hexagonal NaNbSe₂ (P6₃/mmc, no. 194), ε_biax = +1.2% in the (0001) plane by PBEsol → lowest optical phonon frequency at Γ (imaginary shown as negative) 40.00 1/cm
cubic CaO₆Sn₂Sr (Fm3̄m, no. 225) by MACE-MPA-0 (machine-learned potential) → V/N 14 Å3/atom
orthorhombic O₆Si₂Ti (C222, no. 21), ε_biax = +2.4% in the (100) plane by rigid-ion Morse (force field) → V/N 16 Å3/atom
PdNi7Si8 (Cm) by MACE-MPA-0 (machine-learned potential) → V/N 12 Å3/atom
Sc2Ge2Te5 (P-3m1) by LDA → CBM effective mass 0.44 m0
orthorhombic MoPdSi₃W (Amm2, no. 38) by PBEsol → V/N 14 Å3/atom
SnSSe (P3m1) by PBE+D3(BJ) → bulk modulus 35 GPa
tetragonal tin diselenide (SnSe₂) (P4₂/mnm, no. 136) by PBEsol → V/N 27 Å3/atom; vs measured: SnSe2 (P-3m1): volume 25.64 Å³/atom (diffraction)
rhombohedral Ag₃Ni₃Sn₂ (R3m, no. 160), at p = 20 GPa by PBEsol → computed band-gap energy 0.0 eV
tetragonal Al₆GaSb₇ (I4̄m2, no. 119), ε_biax = +1% in the (001) plane by PBEsol → hole eff. mass (directional harmonic avg.) 0.144 m0, total energy per atom referenced to zero strain 1.426 meV atom⁻¹, average in-plane stress (tensile positive) 0.780 GPa
orthorhombic MoTaTiW (Cmm2, no. 35) by PBE → V/N 17 Å3/atom
cubic MnSe₄Y₂ (Fd3̄m, no. 227) by PBE → lowest optical phonon frequency at Γ (imaginary shown as negative) 46.02 1/cm
rhombohedral antimony triiodide by PBE+D3 → formation energy -0.7 eV/atom; vs measured: formation enthalpy -24 kcal/mol (298 K)
MgSc2C2 (P-6m2), -0.5% biaxial strain in the (0001) plane by MACE-MPA-0 (machine-learned potential) → total energy per atom referenced to zero strain 0.536 meV atom⁻¹, average in-plane stress (tensile positive) -1.159 GPa
monoclinic CGeSi₂ (Cm, no. 8), ε_biax = -1.2% in the (010) plane by PET-OMat-S (machine-learned potential) → V/N 15 Å3/atom
orthorhombic ordered Ge₀.₂₅Si₀.₇₅O₂ (Pmmm, no. 47), -1.5% strain applied along the [001] axis by PBE0@PBE → computed band-gap energy 6.9 eV
cubic titanium orthosilicate (TiSiO₄) (F4̄3m, no. 216) by PBE (remark: doubtful) → CBM effective mass 3.79 m0
orthorhombic CGe₃Si₃Sn (Amm2, no. 38), -2% strain applied along the [010] axis by PBEsol → lattice parameter a 3.670 Å, unit cell dimension b 8.054 Å, cell length c 9.903 Å, calculated density 4.911 g/cm³, average nearest-neighbour interatomic distance 2.222 Å, shortest center-to-vertex distance in the Ge coordination polyhedron 2.391 Å
trigonal Ge₃SSeTe (P3m1, no. 156) by r2SCAN → formation energy -0.1 eV/atom
tetragonal CoFe₉Pd₂ (P4/mmm, no. 123) by MACE-MPA-0 (machine-learned potential) (remark: without LO-TO splitting) → highest-frequency Γ mode without LO–TO splitting 255 1/cm
monoclinic MoNbW₂ (P2/m, no. 10), under biaxial strain of +2% in the (001) plane, other dimensions fixed by PBE → DOS near EF (about ±0.2 eV) 0.436 states/eV per atom, ⟨vF⟩ 7.230 10⁵ m/s, total energy per atom referenced to zero strain 23.55 meV atom⁻¹, average in-plane stress (tensile positive) 10.90 GPa
fcc titanium by PBE → calculated density 4.595 g/cm³, average nearest-neighbour interatomic distance 2.903 Å, lattice parameter a 4.105 Å, Ti-site bond length averaged over the 12 nearest neighbours 2.903 Å; vs measured: Ti (P63/mmc): density 4.5 g/cm³ (wire); Ti (fcc, Fm-3m): a = 4.116 Å (film, nanostructure, nanocrystalline, ECR plasma sputtered on NaCl, X-ray and electron diffraction)
Mn2Rh3Ni3 (P-4m2) by PBE → magnetic moment 0.8 μB/atom
trigonal Al₂AsSrZn (P3m1, no. 156) by PBEsol → DOS near EF (about ±0.2 eV) 0.258 states/eV per atom
orthorhombic Cu₂NiPt (Cmmm, no. 65) by PET-OMat-S (machine-learned potential) → lowest optical phonon frequency at Γ (imaginary shown as negative) 83.23 1/cm
trigonal ordered Cd₀.₅Zn₀.₅Te (P3m1, no. 156), ε_biax = +2% in the (0001) plane by r2SCAN → CBM effective mass 0.11 m0
tetragonal CoHf₂V (P4/mmm, no. 123) by MACE-MPA-0 (machine-learned potential) → lowest optical phonon frequency at Γ (imaginary shown as negative) 73.96 1/cm
P2Se5 (Fdd2), -1.2% biaxial strain in the (100) plane by PBEsol → V/N 27 Å3/atom; vs measured: unstrained P2Se5 (P21/c): volume 26.97 Å³/atom (295 K, diffraction)
monoclinic BrClI₂In₄ (Cm, no. 8) by PBEsol (remark: without LO-TO splitting) → highest-frequency Γ mode without LO–TO splitting 115 1/cm
orthorhombic HgSeSnTe (Pmm2, no. 25) by r2SCAN → maximum first-shell Sn–neighbour separation r_max 3.365 Å
monoclinic Cd₂GaInO₈Sc₂ (C2/m, no. 12), ε_biax = -1% in the (010) plane by WC → CBM effective mass 0.25 m0
rhombohedral Au₄BiIn (R3, no. 146), -3% strain applied along the [0001] axis by PBEsol (remark: doubtful) → total energy per atom referenced to zero strain 3.286 meV atom⁻¹